DFT results

r2SCAN gives Co1 Ge1 Ni1 Si1 (Pm, #6) (+1% biaxial strain in the (001) plane) a lattice parameter along the a axis of 5.214 Å, a b lattice parameter of 3.318 Å, a cell parameter along the c axis of 5.783 Å, a density of 7.247 g/cc, an avg. NN distance rNN of 2.289 Å and a shortest bond length from Si to its first coordination sphere of 2.247 Å. rev-vdW-DF2 predicts that Hf2 S6 V1 (R-3, #148) (-3% biaxial strain in the (0001) plane) has a volume of 19.4 A^3/atom. r2SCAN predicts that RuO2 (P42/mnm) (+3% shear strain between [110] and [001]) has a density of electronic states g(E) within roughly 0.2 eV on either side of the Fermi level of 0.510 states/eV per atom, an energy relative to the unstrained structure of 3.560 meV/atom and a shear stress of 3.648 GPa. rigid-ion Morse (force field) gives Ni2GeO4 (Fd-3m) (+3% uniaxial strain along [110]) a volume of 10.3 A^3/atom. HSE06 gives ordered InZrSe1.5S1.5 (Pm, #6) a volume of 24.6 A^3/atom. PBEsol+DMFT gives Cu7 Nb1 (Fm-3m, #225) (+1.6% biaxial strain in the (001) plane) a largest lasting magnetic moment of any d shell in the paramagnetic regime of 1.087 Bohr magnetons, an instantaneous d-shell moment (maximum over sites) of 2.038 Bohr magnetons and a quasi-particle mass in units of the bare band mass of 1.637. rVV10 gives C7H3F2N (P21/m) (at 4 GPa) a minimum optical phonon frequency ω_min at the Γ point (imaginary modes negative) of 45.92 cm⁻¹. r2SCAN gives Ta4 W5 (I4/mmm, #139) a lattice parameter along the a axis of 9.676 Å, a cell parameter along the c axis of 3.208 Å, a density of 18.16 g/cc and an avg. NN distance rNN of 2.758 Å. PET-OMAD-S+D3(BJ) (machine-learned potential) gives C40H60N2O6 (P-1, #2) (at 1 GPa) a minimum optical phonon frequency ω_min at the Γ point (imaginary modes negative) of 49.29 cm⁻¹. r2SCAN gives Li14Mn2O9 (P-3) (+2% biaxial strain in the (0001) plane) a volume of 9.5 A^3/atom. HSE06 gives SrAgAs (P63/mmc) an aggregate shear-wave velocity VS of 2.391 km/s and a Debye characteristic temperature from elastic data of 269.6 K. Measurements on it find a Debye temperature of 220 K (single crystal, calorimetric, low-temperature Cp/T fit with T^3 and T^5 terms). GLLB-SC gives Cd6 O8 Ti1 (Fm-3m, #225) a computed bandgap energy of 1.45 eV. LDA predicts that a freestanding sheet of ordered GeS1.5Te0.5 (+1.6% biaxial strain in its plane) has a work function φ of 5.54 eV. r2SCAN predicts that Li7 O6 Ta1 (R3, #146) (+2.25% shear strain between [0001] and [11-20]) has a computed minimum direct band gap of 5.177 eV. PBEsol predicts that PtZn2Si (P63/mmc) (remark: doubtful: the k-mesh, or the interpolation on it, may be too coarse) has a density of electronic states g(E) within roughly 0.2 eV on either side of the Fermi level of 0.215 states/eV per atom. PBEsol gives Ca1 Co1 Fe1 Ge2 (I-4m2, #119) a net magnetization of 0.05 μB per atom. HSE06 gives As2 In3 P1 (I-4m2, #119) a computed minimum direct band gap of 0.700 eV and a hole effective mass (harmonic mean over directions) of 0.104 m_0. In experiments on As2 In3 P1 (alloy, F-43m), the band gap is 0.7 eV (0 K, transmission edge and photoluminescence). HSE06 predicts that Ba3 Mg4 Sb6 Zn2 (P31m, #157) (-0.8% uniaxial strain along [11-20]) has a cell parameter along the c axis of 8.142 Å, a density of 4.866 g/cc, an avg. NN distance rNN of 2.952 Å, a shortest bond length from Sb to its first coordination sphere of 2.802 Å, a longest Sb–X distance (X = first-shell neighbor) of 2.913 Å and a mean ε_trans of 0.192 %. r2SCAN gives Al2 Ir3 Mn1 (P-3m1, #164) a formation energy from the elements of -0.84 eV per atom. HISS predicts that Cr5B3 (I4/mcm) (+1.5% biaxial strain in the (001) plane) has a volume of 8.9 A^3/atom. In the lab, unstrained Cr5B3 (I4/mcm) shows a volume of 9.91 Å³/atom (diffraction). optB88-vdW predicts that Al1 O6 Sb1 Zn2 (R3, #146) has an electron effective mass m* of 0.24 m_0. MS-B86bl predicts that Fr2PdF5 (P4/mmm) has a density of electronic states g(E) within roughly 0.2 eV on either side of the Fermi level of 0.072 states/eV per atom. PBEsol predicts that Cd1 Hg4 Mg1 S2 Se4 (P1, #1) has a volume of 27.0 A^3/atom. PBEsol predicts that MgCd3Zn2Se6 (Cm) (-1.5% biaxial strain in the (001) plane) has an electron effective mass m* of 0.09 m_0. PET-OMAD-S+D3(BJ) (machine-learned potential) gives ordered Cs0.4Na0.2Li0.4Br (P1, #1) (+3% uniaxial strain along [100], other dimensions held) (remark: doubtful) an energy relative to the unstrained structure of 2.216 meV/atom and a uniaxial stress (+ tensile, − compressive) of 0.769 GPa. PBEsol gives KTlCa2Br6 (R3) an electron effective mass m* of 0.74 m_0. MACE-MPA-0+D3(BJ) (machine-learned potential) predicts that Cs2 I6 Np1 (Fm-3m, #225) has a modulus of rigidity (Hill average) of 6.59 GPa, an E_Hill of 16.69 GPa, an elastic stiffness constant C11 of 17.94 GPa, an elastic stiffness constant C12 of 8.83 GPa, an elastic stiffness constant C44 of 8.45 GPa and a Poisson's ratio from the Hill-averaged bulk and shear moduli of 0.266. HSE06 gives Co1 Ge2 Pt2 Ti1 (P-6m2, #187) (at 9 GPa) a computed bandgap energy of 0.00 eV. r2SCAN gives Be1 Cd2 Se1 Te2 (Cm, #8) a hole effective mass (harmonic mean over directions) of 0.293 m_0. r2SCAN gives In1 Pd7 (I4/mmm, #139) (at 7.5 GPa) a volume strain εV of -3.800 %. HSE06+D3(BJ) predicts that Cl6 Pt1 S2 (P-1, #2) (at 1 GPa) (remark: doubtful) has an electron effective mass m* of 0.78 m_0. PET-OMat-S (machine-learned potential) predicts that Pb2 Ta1 (Fddd, #70) (+3% uniaxial strain along [010]) has an energy relative to the unstrained structure of 7.323 meV/atom and a uniaxial stress (+ tensile, − compressive) of 2.998 GPa.